DFT results

According to RPBE, marcasite FeTe2 (Pnnm, orthorhombic) (remark: doubtful: the gap is so narrow that the bands may be crossed or inverted) has a computed direct band gap of 0.608 eV. According to PBE0, rock-salt PbSe (Fm-3m, cubic) ((111)-plane biaxial strain: -1.5%, cell clamped out of plane) has a computed direct band gap of 1.222 eV. In the lab, unstrained PbSe (rocksalt, Fm-3m) shows a smallest direct gap of 0.29 eV (300 K, direct). According to DFT-HSE06, hexagonal diamond Si has a computed direct band gap of 1.800 eV. Experimentally, Si (phase not stated) has a smallest direct gap of 3.4 eV (4.2 K, at the Γ point). At the DFT-PBE level, zinc-blende BAs (under uniaxial strain of +2.4% in the [111] direction) shows a computed direct band gap of 2.838 eV. Experiment gives unstrained BAs (F-43m) a smallest direct gap of 4.12 eV (298 K, ellipsometry). At the GW (G₀W₀@PBEsol) level, rock-salt CsF (-3% isotropic strain within the (001) plane) shows a computed direct band gap of 8.469 eV. According to rSCAN, rock-salt LiCl (Fm-3m) has a computed direct band gap of 7.201 eV. In the lab, it shows an optical gap of 8.6 eV (lowest absorption peak). At the DFT-PBEsol level, tetragonal SrC2 (I4/mmm) shows a computed direct band gap of 2.247 eV. According to DFT-PBEsol, wurtzite AlN (P6_3mc, hexagonal) has a computed direct band gap of 4.076 eV. In experiments on it, the band gap is 6.2 eV (wurtzite, 298 K). According to DFT-HSE06, zinc-blende AlAs has a computed direct band gap of 2.911 eV. As measured, AlAs (F-43m) has a smallest direct gap of 2.9 eV (zinc blende, photoresponse of surface barrier contact). At the DFT-HSE06 level, 3C-SiC (under uniaxial strain of -1% in the [110] direction) shows a computed direct band gap of 5.651 eV. Experimentally, unstrained SiC (cubic, F-43m) has a smallest direct gap of 6.0 eV (300 K). At the HSE06@PBE level, Sr2ZnN2 (I4/mmm) (at 10 GPa) shows a computed direct band gap of 1.872 eV. At the HSE03 level, ScAlN2 (P4/nmm, tetragonal) (+1.6% isotropic strain within the (001) plane) shows a computed direct band gap of 1.061 eV. According to GW (G₀W₀@PBE), zinc-blende ZnSe (+2% isotropic strain within the (111) plane) has a computed direct band gap of 2.114 eV. Experiment gives unstrained ZnSe (F-43m) a band gap of 2.69 eV. According to GW (G₀W₀@LDA), rock-salt CaO (Fm-3m, cubic) has a computed direct band gap of 6.599 eV. In the lab, CaO (Fm-3m) shows a smallest direct gap of 6.88 eV (NaCl type, single crystal, 2 K, direct gap at X point). According to DFT-HSE06, sulvanite Cu3NbSe4 (P-43m, cubic) has a computed direct band gap of 2.747 eV. Experimentally, Cu3NbSe4 (P-43m) has a smallest direct gap of 2.45 eV (powder, optical absorption). At the GW (G₀W₀@PBEsol) level, layered LiCoO2 (R-3m) shows a computed direct band gap of 1.886 eV. At the HSE06@PBE level, Rb3NbO8 (I-42m, tetragonal) shows a computed direct band gap of 5.320 eV. According to GW (G₀W₀@PBE), AlBN2 (P-4m2, tetragonal) (+4.5% isotropic strain within the (001) plane) has a computed direct band gap of 4.069 eV. At the WC level, InAlP2 (P-4m2, tetragonal) (under uniaxial strain of -3.6% in the [100] direction) shows a computed direct band gap of 1.462 eV. Experiment gives In0.5Al0.5P (zincblende random alloy, F-43m) a smallest direct gap of 2.6 eV (film, low-temperature optical absorption). At the DFT-PBEsol level, RbO (P6_3/mmc, hexagonal) shows a computed direct band gap of 2.245 eV. At the HSE06@PBE level, BAlP2 (P-4m2) shows a computed direct band gap of 1.302 eV. At the DFT-PBE level, α-CsCl (Pm-3m, cubic) (at p = 4.5 GPa) shows a computed direct band gap of 5.834 eV. Measurements on CsCl (Pm-3m) at ambient pressure find a band gap of 8.3 eV. According to DFT-HSE06, zinc-blende CdTe (F-43m) (+1.5% biaxial strain in the (111) plane) has a computed direct band gap of 1.275 eV. Experimentally, unstrained CdTe (β, F-43m) has a band gap of 1.44 eV (300 K). According to DFT-r2SCAN, rock-salt ScN (Fm-3m, cubic) (+2.25% isotropic strain within the (001) plane) has a computed direct band gap of 1.301 eV. Measurements on unstrained ScN (rock-salt, Fm-3m) find a smallest direct gap of 2.1 eV.